Simulation summary

Formula & Symmetry & Case & Theory & Remark & Result & observed \\
\hline
Fe2CoNi & P4/mmm & +1% biaxial strain in the (100) plane & PET-OMat-S (machine-learned potential) & - & atomic volume 11.4 Å^3/atom & - \\
tetragonal Ru2Pb3O7 & I4/mmm & - & PBEsol & - & heat of formation -1.03 eV/atom & - \\
tetragonal ZnO & P4/nmm & - & r2SCAN+rVV10 & doubtful & electronic DOS in a window of about ±0.2 eV centered on the Fermi energy 0.028 states/eV per atom & - \\
tetragonal CuRuCo & I4mm & - & MACE-MPA-0 (machine-learned potential) & - & C44 108.9 GPa; Poisson's ratio (Hill) 0.298; speed of sound (longitudinal, polycrystalline) 5.439 km/s; isotropic aggregate VS 2.916 km/s; Debye temperature (elastic) 420.4 K & - \\
barium monoferrite (BaFe2S4) & I4/m & - & r2SCAN & - & mh* (harmonic average over directions) 1.811 m_0; max. atomic spin moment ms 3.245 μ_B & - \\
monoclinic SnTiSi2O8 & Pm & - & PBEsol & - & average nearest-neighbor distance at the 6-coordinate Ti site 1.943 Å & - \\
monoclinic In5N2As3 & C2 & -1.5% equibiaxial strain in (001), other strain components zero & LAK & - & calculated band-gap energy 0.00 eV & - \\
tetragonal SnZrBa2O6 & P4/mmm & - & LDA & without LO-TO splitting & ω_max(Γ) 767 1/cm & - \\
cubic Ni6FeMn & Fm-3m & - & PET-OMat-S (machine-learned potential) & - & compression modulus 185 GPa & - \\
monoclinic CrCuO2 & C2/m & -1% equibiaxial strain in (001) & CHGNet 0.3.0 (machine-learned potential) & doubtful & atomic volume 11.3 Å^3/atom & unstrained CrCuO2 (R-3m): volume = 10.91 Å³/atom (diffraction) \\
orthorhombic Al5WTi2 & Pmm2 & +2% equibiaxial strain in (001) & EAM (force field) & - & strain energy 1.375 meV atom⁻¹; average in-plane stress (tensile positive) 0.512 GPa & - \\
orthorhombic Sn3Si5 & Amm2 & - & LDA & - & atomic volume 24.0 Å^3/atom & - \\
tetragonal VTiO4 & I-4m2 & - & LAK & - & electronic DOS in a window of about ±0.2 eV centered on the Fermi energy 0.565 states/eV per atom; spin polarization near the Fermi level 100 %; max. atomic spin moment ms 1.063 μ_B & - \\
rhombohedral Ag2HCl & R-3m & - & r2SCAN & - & mh* (harmonic average over directions) 0.168 m_0 & - \\
trigonal Cd2BaP2 & P-3m1 & -0.5% equibiaxial strain in (11-20) & PBEsol & doubtful & effective mass of electrons 0.14 m_0 & - \\
elpasolite LaNaCs2Cl6 & - & - & PBE & - & GH 8.45 GPa; E_VRH 21.69 GPa; C11 32.14 GPa; C12 8.90 GPa; C44 6.82 GPa & - \\
PtZrS4 & - & sheet, +2% in-plane uniaxial strain perpendicular to the shortest lattice vector & HSE06@PBE & - & calculated band-gap energy 1.58 eV & - \\
orthorhombic Sn2LiC4 & Amm2 & - & LDA & - & electronic DOS in a window of about ±0.2 eV centered on the Fermi energy 0.237 states/eV per atom & - \\
tetragonal Nb2MgLi2O7 & I4/mmm & - & MACE-MPA-0 (machine-learned potential) & - & heat of formation -2.48 eV/atom & - \\
tetragonal BiNaO2 & P4mm & under an applied pressure of 7.5 GPa & PBE & - & ΔV/V0 -17.62 % & - \\
PbZr3O4F6 & Fm-3m & at 8 GPa & r2SCAN & - & calculated band-gap energy 3.16 eV & - \\
rhombohedral GaInAl2O6 & R3 & - & PBE & - & heat of formation -2.31 eV/atom & - \\
ScCu2InO4 & P-3m1 & - & PBE & - & effective mass of electrons 0.49 m_0 & - \\
rhombohedral FeBiO3 & R3c & - & r2SCAN & not the ground state & magnetization M 0.95 Bohr magnetons per atom & FeBiO3 (perovskite): saturation moment per atom = 0.01 μB (in a saturating field, 5 K, weak ferromagnetism of canted antiferromagnet, epitaxial film, SQUID magnetometry) \\